At the PBEsol level, a sheet of TaWMoS6 shows a work function of 5.8 eV.

At the PBE level, an isolated sheet of NbSSe (space group P63mc, no. 186) (4-layer stack) (remark: doubtful) shows a work function of 5.9 eV.

At the PBE level, dhcp Co(0001) surface (9.9 Å thick layer) shows a work function of 5.0 eV. When Co (hcp, P63/mmc) is measured, the work function is 5.1 eV ((0001) face, 300 K, photoemission).

At the PBEsol level, the (010) surface of NbMo5 (space group Cmmm) (8.9 Å film) shows a work function of 4.6 eV.

According to PBE+rVV10L, an isolated sheet of HfTaTe4 (space group P2/m, no. 10) (2-layer stack) has a work function of 4.5 eV.

At the PBEsol level, FeB-type HfSi(100) surface (space group Pnma, no. 62) (13.6 Å thick layer) shows a work function of 2.8 eV.

At the PBEsol level, HfZr2Ti3N6(100) surface (space group C2/m, no. 12) (4.7 Å thick layer) shows a work function of 3.5 eV.

According to LDA, B1 ScN(110) surface (11.2 Å thick layer) has a work function of 3.6 eV.

According to PW91, the (111) surface of Cu (space group Fm-3m) (10.3 Å film) has a work function of 4.7 eV. As measured, the (111) surface of Cu (Fm-3m) has a work function of 4.94 eV (fcc, single crystal, (111) face, photoemission).

At the PBE level, a (111)-cut slab of Mo (with a thickness of about 13 Å) shows a work function of 4.0 eV.

According to r2SCAN+rVV10, L10 PdNi(110) surface (5.6 Å thick layer) has a work function of 4.9 eV.

According to PBE, the (110) surface of monoclinic Nb6C5 (space group C2/m) (9.1 Å film) has a work function of 3.3 eV.

At the PBE level, NbWSi4(100) surface (space group C2/m, no. 12) (16.1 Å thick layer) shows a work function of 4.3 eV.

According to PBE, the (110) surface of TiCoCuAl (space group P4mm) (7.9 Å film) has a work function of 4.2 eV.

At the PBE level, TiCoSi(010) surface (space group Pnma, no. 62) (5.5 Å thick layer) shows a work function of 4.5 eV.

According to PBE, InAuNiSn(11-20) surface (space group P3m1, no. 156) (6.3 Å thick layer) has a work function of 4.4 eV.

According to PBEsol, an isolated sheet of GaScO3 (space group P3m1, no. 156) (4-layer stack) (remark: doubtful: the k-mesh, or the interpolation on it, may be too coarse) has a work function of 4.4 eV.

According to r2SCAN, PdNiSi2(100) surface (space group Pmn21, no. 31) (5.1 Å thick layer) has a work function of 4.6 eV.

At the PBE level, the (110) surface of Si2SnGe (space group P4/mmm) (8.2 Å film) shows a work function of 4.4 eV.

According to PBE, TiCuAl2(100) surface (space group Imm2, no. 44) (6.8 Å thick layer) has a work function of 3.9 eV.

At the PBEsol level, Ni2Cu5(100) surface (space group C2/m, no. 12) (4.1 Å thick layer) shows a work function of 4.6 eV.

At the r2SCAN+rVV10 level, an isolated sheet of HfTe2 shows a work function of 4.8 eV.

At the PBEsol level, MnCo2(0001) surface (space group P-3m1, no. 164) (5.9 Å thick layer) (remark: doubtful) shows a work function of 5.0 eV.

According to PBEsol, fluorite-type CoSi2(111) surface (18.4 Å thick layer) has a work function of 5.2 eV. As measured, CoSi2 (Fm-3m) has a work function of 4.55 eV (polycrystal).